First-principles data

## K4PbO3 (space group P-1, No. 2)
DD-RSH-CAM with spin-orbit coupling results
calculated energy gap: 4.54 eV

## HgTe (space group Pnma, No. 62)
r2SCAN results
volume per atom: 35.2 Å^3/atom
experiment: HgTe (F-43m): volume 33.70 Å³/atom (diffraction)

## CoFeF7 (space group Imma)
r²SCAN+U results
ρ_calc: 3.38 g cm⁻³
energy above the convex hull of competing phases: 24 meV/atom

## LuU2N3 (space group I4/mmm, No. 139)
r2SCAN results
remark: the magnetic order is undecided
magnetic moment: 0.00 μB/atom

## Rb2CoPdF6 (space group P4/mmm, No. 123)
r²SCAN+U results
ρ_calc: 5.00 g cm⁻³
energy above the convex hull of competing phases: 6 meV/atom

## VMoCl6 (space group Fdd2, No. 43)
r²SCAN+U+rVV10 results
formation energy: -1.40 eV atom⁻¹

## Ti2Ni5Pt (space group Cmcm, No. 63)
PBE results
volume per atom: 12.5 Å^3/atom

## Al2Si3O8(OH)2·H2O (space group P1, No. 1)
r²SCAN+rVV10 results
magnetic moment: 0.00 μB/atom

## Li2Ni2F9 (space group P1)
r²SCAN+U results
largest atom-resolved magnetic moment: 2.18 μ_B
spontaneous magnetization: 0.26 T
energy advantage of parallel spin alignment over the best alternative arrangement: 0.0 meV per magnetic atom

## Y3AlI3 (space group P-31m, No. 162)
r2SCAN results
formation energy: -1.02 eV atom⁻¹

## MgAgSb (space group Cmcm, No. 63), compare: mixture
LDA against the same mixture results
ΔE_LDA vs. competing-phase mixture: 30 meV/atom

## Cs7Bi5Sb6 (space group R-3m, No. 166)
r²SCAN+rVV10 results
ρ_calc: 6.28 g cm⁻³
cohesive energy E_c: 2.35 eV atom⁻¹
N(E_F): 0.558 per eV per atom

## LiSnCl3 (space group P63)
r²SCAN+rVV10 results
formation energy: -1.54 eV atom⁻¹

## TlMn3AlO8 (space group R-3m)
r²SCAN+rVV10 results
bulk modulus K: 67 GPa

## RuGa2 (space group P6222)
PBE results
ρ_calc: 9.22 g cm⁻³
energy above the convex hull of competing phases: 21 meV/atom
cohesive energy E_c: 4.37 eV atom⁻¹
N(E_F): 0.016 per eV per atom

## Sc3NiCuSi (space group Cmc2_1, No. 36)
r2SCAN results
calculated energy gap: 0.00 eV

## LiB3C (space group P4/mbm, No. 127)
r2SCAN results
formation energy: -0.22 eV atom⁻¹

## RbTlTe (space group P2_13, No. 198)
HSE06 results
calculated energy gap: 2.01 eV

## FeRuSb (space group F-43m, No. 216)
r2SCAN results
volume per atom: 18.1 Å^3/atom

## TaCoB (space group Pnma, No. 62)
PBE results
bulk modulus K: 284 GPa

## Rb2Y9Se9 (space group I4/mmm, No. 139)
PET-MAD, harmonic (on a structure that the potential relaxed and DFT didn't) results
wavenumber of the lowest-lying q = 0 optical phonon computed with an ML potential (negative for an unstable mode): 8 cm⁻¹
highest Γ-point phonon frequency without LO-TO splitting (machine-learning potential): 215 cm⁻¹
lowest phonon frequency at cell-doubling wavevectors from a machine-learning potential (negative if imaginary): -48 cm⁻¹
wavenumber of the largest imaginary mode from a machine-learned force field (written as negative, 0 if absent): -48 cm⁻¹
phonon ω_max (MLIP): 215 cm⁻¹

## K2PdBi2 (space group Cmmm)
r²SCAN+rVV10 results
formation energy: -0.36 eV atom⁻¹

## Ba6Pb2AsH (space group Fm-3m)
r²SCAN+rVV10 results
formation energy: -0.73 eV atom⁻¹

## Sr2ZnSb2 (space group Pmmn, No. 59)
r2SCAN results
ρ_calc: 4.99 g cm⁻³
energy above the convex hull of competing phases: 11 meV/atom
cohesive energy E_c: 3.04 eV atom⁻¹